Simulation summary

SrEuS2O6 (Pm, monoclinic) was studied in r2SCAN (remark: the magnetic order is undecided), where its largest atom-resolved magnetic moment equals 6.81 μB, its spontaneous magnetization equals 0.58 T and its energy gain of the FM state over the most stable alternative spin configuration equals 0.0 meV per magnetic atom.
Within r2SCAN, FeCoP (Pnma) is found to have a largest atom-resolved magnetic moment of 2.15 μB, a spontaneous magnetization of 0.78 T, an absolute spin polarisation at the Fermi level of 42 % and an energy gain of the FM state over the most stable alternative spin configuration of 33 meV per magnetic atom.
Within r2SCAN, Sr2Fe2O5 (strontium iron oxide) (P4/mmm, tetragonal) is found to have a largest atom-resolved magnetic moment of 3.68 μB, a spontaneous magnetization of 0.00 T and an energy gain of the FM state over the most stable alternative spin configuration of -74.1 meV per magnetic atom. Experiment gives Sr2Fe2O5 (Pnma) an ordered moment of 4.5 μB (for Fe, 77 K).
Within r2SCAN, La2CuMnO6 (lanthanum copper manganese oxide) (P21/c, monoclinic) is found to have a largest atom-resolved magnetic moment of 2.53 μB, a spontaneous magnetization of 0.40 T, an absolute spin polarisation at the Fermi level of 100 % and an energy gain of the FM state over the most stable alternative spin configuration of 0.0 meV per magnetic atom.
Within r2SCAN, Y2InAs (Pmmn) is found to have a largest atom-resolved magnetic moment of 0.15 μB, a spontaneous magnetization of 0.02 T, an absolute spin polarisation at the Fermi level of 1 % and an energy gain of the FM state over the most stable alternative spin configuration of 23 meV per magnetic atom.
Sr2CuMnO6 (strontium copper manganese oxide) (Fm-3m, cubic) was studied in r2SCAN, where its largest atom-resolved magnetic moment equals 2.50 μB, its spontaneous magnetization equals 0.61 T, its absolute spin polarisation at the Fermi level equals 59 % and its energy gain of the FM state over the most stable alternative spin configuration equals 43 meV per magnetic atom.
Na2VF4 (sodium vanadium fluoride) (Cmmm, orthorhombic) was studied in r2SCAN, where its largest atom-resolved magnetic moment equals 2.23 μB, its spontaneous magnetization equals 0.00 T and its energy gain of the FM state over the most stable alternative spin configuration equals -7 meV per magnetic atom.
Mg3NiFe2O8 (magnesium nickel iron oxide) (R-3m, rhombohedral) was studied in r2SCAN+U, where its largest atom-resolved magnetic moment equals 3.70 μB, its spontaneous magnetization equals 0.00 T and its energy gain of the FM state over the most stable alternative spin configuration equals -18 meV per magnetic atom.
Within r2SCAN+U, Fe2O3 (iron(III) oxide) (C2/m, monoclinic) is found to have a largest atom-resolved magnetic moment of 3.91 μB, a spontaneous magnetization of 0.00 T and an energy gain of the FM state over the most stable alternative spin configuration of -255 meV per magnetic atom. As measured, Fe2O3 (α, corundum, R-3c) has an ordered moment of 5 μB (for Fe, approximate, neutron diffraction). As measured, Fe2O3 (γ (maghemite)) has a saturation magnetisation of 0.52 T (saturation).
VOF2 (vanadium oxydifluoride) (Pna21, orthorhombic) was studied in r2SCAN+U, where its largest atom-resolved magnetic moment equals 0.74 μB, its spontaneous magnetization equals 0.00 T and its energy gain of the FM state over the most stable alternative spin configuration equals -6 meV per magnetic atom.
Be2FeO3 (beryllium iron oxide) (Cm, monoclinic) was studied in r2SCAN, where its largest atom-resolved magnetic moment equals 3.38 μB, its spontaneous magnetization equals 0.00 T and its energy gain of the FM state over the most stable alternative spin configuration equals -19 meV per magnetic atom.
Within r2SCAN+rVV10, CuFeCl4 (copper iron chloride) (P-42c, tetragonal) is found to have a largest atom-resolved magnetic moment of 3.70 μB, a spontaneous magnetization of 0.00 T and an energy gain of the FM state over the most stable alternative spin configuration of -1 meV per magnetic atom.
K2MgCrF6 (P4/mbm) was studied in r2SCAN+U (remark: the magnetic order is undecided), where its largest atom-resolved magnetic moment equals 3.10 μB, its spontaneous magnetization equals 0.34 T and its energy gain of the FM state over the most stable alternative spin configuration equals 0.0 meV per magnetic atom.
CuRe2O8 (copper(II) perrhenate) (C2/m, monoclinic) was studied in r2SCAN, where its largest atom-resolved magnetic moment equals 0.73 μB, its spontaneous magnetization equals 0.07 T and its energy gain of the FM state over the most stable alternative spin configuration equals 0.0 meV per magnetic atom. In experiments on it, the saturation moment per atom is 0.09091 μB (powder, 2 K, VSM M-H curve to 9 T).
Within r2SCAN+U, ZnCoSe2O6 (C2, monoclinic) is found to have a largest atom-resolved magnetic moment of 2.53 μB, a spontaneous magnetization of 0.00 T and an energy gain of the FM state over the most stable alternative spin configuration of -14 meV per magnetic atom.
BaMnO2 (I-42d) was studied in r2SCAN+U, where its largest atom-resolved magnetic moment equals 3.98 μB, its spontaneous magnetization equals 0.00 T and its energy gain of the FM state over the most stable alternative spin configuration equals -60.2 meV per magnetic atom.